Computed values

Calculations on Zr30Nb6C30F [Cm] (no spin) with r2SCAN yield a ΔE<sub>f</sub> of -0.9 eV per atom.

Calculations on MgS<sub>5</sub>Zn<sub>4</sub> [P3m1] with r2SCAN yield a ΔE<sub>f</sub> of -1.1 eV per atom.

Calculations on B<sub>3</sub>C<sub>16</sub>Hg<sub>2</sub>InN<sub>16</sub> [P3m1] with HSE06+D3 yield a ΔE<sub>f</sub> of 0.5 eV per atom.

With r2SCAN, we obtain for Ruddlesden–Popper O<sub>10</sub>Sr<sub>4</sub>Ti<sub>3</sub> a ΔE<sub>f</sub> of -3.4 eV per atom.

With r2SCAN, we obtain for FePd<sub>2</sub>Pt<sub>5</sub> [I4/mmm] a ΔE<sub>f</sub> of -0.2 eV per atom.

Calculations on AuLa [Cmcm] with r²SCAN+rVV10 yield a ΔE<sub>f</sub> of -0.9 eV per atom.

Calculations on Ba<sub>8</sub>Bi<sub>8</sub>In<sub>8</sub>NdO<sub>48</sub>Sr<sub>7</sub> [P1] with PBEsol yield a ΔE<sub>f</sub> of -2.0 eV per atom.

With PBEsol, we obtain for Ti3Al [P63/mmc] a ΔE<sub>f</sub> of -0.3 eV per atom. Experiment gives it a formation enthalpy of -96 kJ/mol.

With r2SCAN, we obtain for Au<sub>4</sub>In<sub>2</sub>Na [I4/mmm] a ΔE<sub>f</sub> of -0.3 eV per atom.

Calculations on Ga<sub>2</sub>Se<sub>4</sub>Sr [Cccm] with r²SCAN+rVV10 yield a ΔE<sub>f</sub> of -1.2 eV per atom.

Calculations on orthorhombic neodymium indium telluride Nd2InTe [Cmcm] with r2SCAN yield a ΔE<sub>f</sub> of -1.2 eV per atom.

With r2SCAN, we obtain for Mn8Ge [I4/mmm] (no spin) a ΔE<sub>f</sub> of 0.4 eV per atom.